Compound & Space group & Case & Method & Volume [Å³/atom] & expt. \\
\hline
cubic BaO$_{3}$Zr & No. 221 & - & GGA-PBEsol & 14.7 & volume 14.73 Å³/atom (diffraction) \\
Al4P2AsSb & Pmm2 & +0.5% uniaxial strain along [100] & PET-MAD-S 1.6 (machine-learned potential) & 23.2 & - \\
CdMg$_{6}$Se$_{2}$Te$_{5}$ & No. 160 & - & GGA-PBE & 32.4 & - \\
LiAg intermetallic & No. 156 & +1% uniaxial strain along [11-20] & PET-OMat-S (machine-learned potential) & 17.5 & unstrained LiAg (Pm-3m): volume 15.90 Å³/atom (diffraction) \\
Pb$_{2}$ZrSnO$_{6}$ (lead zirconium tin oxide) & No. 123 & - & GGA-PBE & 14.3 & - \\
B2 FeTi & - & - & GGA-PBE & 12.9 & volume 13.18 Å³/atom (diffraction) \\
beta-tridymite O$_{2}$Si & - & +1.6% uniaxial strain along [0001] & RPBE & 17.9 & unstrained O2Si (P63/mmc): volume 15.23 Å³/atom (diffraction) \\
MgS$_{2}$ (magnesium sulfide) & No. 12 & - & GGA-PBE & 21.3 & - \\